Calculated properties

Calculations on B1 CNb with SCAN yield an atomic volume of 11.2 Å³ per atom. In experiments on CNb (Fm-3m), the volume is 11.16 Å³/atom (diffraction).

With GGA-PBE, we obtain for Ir2Pd (space group I4/mmm) (uniaxially strained by -1.5% along [001]) an atomic volume of 14.7 Å³ per atom.